Computed values

ScIn$_2$Ga$_3$Al$_6$P$_{12}$ in P1, no. 1
functional: r2SCAN
remark: doubtful: it includes the strain energy of another functional's geometry
formation enthalpy: -0.6 eV/atom

BiTeI in P3m1, no. 156
functional: r2SCAN+rVV10
formation enthalpy: -0.5 eV/atom
experimental value: formation enthalpy = -82.58 kJ/mol, or -0.2853 eV/atom (298 K, EMF data of Aliev and Babanly 2008)